Computed values

CuSn [Pm-3m] | WC | density of states within about 0.2 eV of the Fermi level 0.403 states/eV per atom | mean Fermi velocity 12.08 10⁵ m/s
Pt₇PdGeSi₇ [No. 6], +1.5% uniaxial strain along [001], other dimensions held | DFT-r2SCAN | mean distance to the nearest neighbour 2.430 Å | shortest distance from Si to its first shell of neighbours 2.409 Å | longest distance from Si to its first shell of neighbours 2.917 Å
HfZrO4 [P-4m2], +0.8% uniaxial strain along [110] | HSE06@PBE | calculated smallest direct gap 6.290 eV
SrCaF₄ [No. 123] | GW (G₀W₀@PBE) | calculated band gap 10.31 eV
rock salt niobium nitride | DFT-PBE (remark: doubtful) | mean Fermi velocity 8.230 10⁵ m/s
Co₂NiAl [No. 139], +2.25% shear strain between [100] and [001] | DFT-PBEsol | density of states within about 0.2 eV of the Fermi level 1.163 states/eV per atom | mean Fermi velocity 2.278 10⁵ m/s | spin polarisation near the Fermi level -63.86 % | largest spin moment on one atom 1.175 μB | energy relative to the unstrained cell 2.385 meV/atom | shear stress 3.092 GPa
galaxite (manganese aluminate) | CHGNet 0.3.0 (machine-learned potential) (remark: not the ground state) | volume 10.2 Å³/atom
Na6MnO4 [P63mc] | PET-OMat-S (machine-learned potential) | lowest optical phonon at the zone centre (negative if imaginary) 74.58 cm⁻¹
CoPtSi2 [Pmm2] | DFT-PBEsol (remark: doubtful) | density of states within about 0.2 eV of the Fermi level 0.509 states/eV per atom
Pd₃Ge [No. 225], at 15 GPa | DFT-PBEsol | density of states within about 0.2 eV of the Fermi level 0.436 states/eV per atom | mean Fermi velocity 7.588 10⁵ m/s | elastic constant C11 250.1 GPa | elastic constant C12 276.9 GPa | elastic constant C44 61.67 GPa
SnGe [No. 186], at 1.5 GPa | DFT-PBEsol | lattice constant a 4.268 Å | lattice constant c 7.025 Å | density 5.735 g/cm³ | mean distance to the nearest neighbour 2.617 Å | shortest distance from Sn to its first shell of neighbours 2.617 Å | longest distance from Sn to its first shell of neighbours 2.630 Å
CeO (cerium monoxide) [No. 160] | DFT-PBEsol (remark: not the ground state) | largest spin moment on one atom 0.840 μB
Ni₃Pd [No. 194] | SevenNet-l3i5 (machine-learned potential) | elastic Debye temperature 329.9 K
ScRuP [P-62m], +2% biaxial strain in the (0001) plane | PW91 | density of states within about 0.2 eV of the Fermi level 0.354 states/eV per atom
ZrTa₂Nb₂N₅ [No. 139] | DFT-PBE (remark: doubtful: it includes the strain energy of another functional's geometry) | formation energy -1.30 eV/atom
TaSbO₅ [No. 107] | DFT-PBEsol | lattice constant a 5.298 Å | lattice constant c 9.260 Å | density 4.890 g/cm³ | mean distance to the nearest neighbour 1.902 Å
rock salt cesium chloride [No. 225] | GW (G₀W₀@PBE) | calculated smallest direct gap 7.657 eV [lab value: CsCl (Pm-3m): band gap = 8.3 eV]
HfWTe₄ [No. 10] | DFT-PBE | density of states within about 0.2 eV of the Fermi level 0.612 states/eV per atom
Sn2P [I41/amd], +0.75% biaxial strain in the (001) plane | PET-MAD-S 1.6 (machine-learned potential) | energy relative to the unstrained cell 0.789 meV/atom | mean in-plane stress, positive in tension 0.706 GPa
LaScAl2O6 [I-42m] | DFT-PBE | electron effective mass 1.41 m_e
Si₄GeC₃ [No. 215] | DFT-PBE | volume 12.9 Å³/atom
In₂PAs [No. 46] | GFN1-xTB (tight binding) | bulk modulus 60 GPa
GeSiC2 [P-6m2], at 4 GPa | MACE-MPA-0+D3(BJ) (machine-learned potential) | volume 13.0 Å³/atom
smithsonite (zinc carbonate) [No. 167], +2.25% biaxial strain in the (0001) plane | DFT-PBEsol | strain normal to the (0001) plane -2.242 %
Hf₄TiCN₄ [No. 160], -4.5% biaxial strain in the (0001) plane | DFT-PBEsol | lattice constant a 3.023 Å | lattice constant c 39.87 Å | density 13.10 g/cm³ | mean distance to the nearest neighbour 2.180 Å | shortest distance from Hf to its first shell of neighbours 2.199 Å | longest distance from Hf to its first shell of neighbours 2.238 Å
wurtzite GaN [P63mc] | DFT (LDA) | volume 11.1 Å³/atom [lab value: volume = 11.52 Å³/atom (diffraction)]
RbMg₂BO₃F₂ [No. 155] | SevenNet-l3i5 (machine-learned potential) | elastic constant C44 9.36 GPa | Poisson's ratio (Hill average) 0.242 | longitudinal speed of sound in a polycrystal 4.515 km/s | transverse speed of sound in a polycrystal 2.633 km/s | elastic Debye temperature 331.3 K
WS₂ (tungsten disulfide), ultrathin sheet, +1% biaxial strain in its plane | DFT-PBEsol | electron affinity 3.99 eV
cubic calcium titanate [No. 221] | DFT-r2SCAN | Poisson's ratio (Hill average) 0.251 | longitudinal speed of sound in a polycrystal 9.415 km/s | transverse speed of sound in a polycrystal 5.430 km/s | elastic Debye temperature 796.8 K [lab value: CaTiO3 (Pnma): Debye temperature = 750 K (calorimetric, from low-temperature heat capacity); CaTiO3 (orthorhombic, Pnma): longitudinal speed of sound = 8.84 km/s (polycrystal), transverse speed of sound = 5.07 km/s (polycrystal); CaTiO3 (perovskite, Pnma): Poisson's ratio = 0.25]
orthorhombic lanthanum tantalate, +0.5% biaxial strain in the (001) plane | DFT-PBE | electron effective mass 1.16 m_e
MgZnSn2O6 [R3] | MACE-MPA-0 (machine-learned potential) | shear modulus (Hill average) 78.29 GPa | Young's modulus (Hill average) 203.1 GPa | elastic constant C11 286.5 GPa | elastic constant C12 125.4 GPa | elastic constant C13 107.7 GPa | elastic constant C33 251.6 GPa
ScN (scandium nitride) [No. 225] | DFT (LDA) | Poisson's ratio (Hill average) 0.195 | longitudinal speed of sound in a polycrystal 10.15 km/s | transverse speed of sound in a polycrystal 6.251 km/s | elastic Debye temperature 925.9 K [lab value: Debye temperature = 721 K]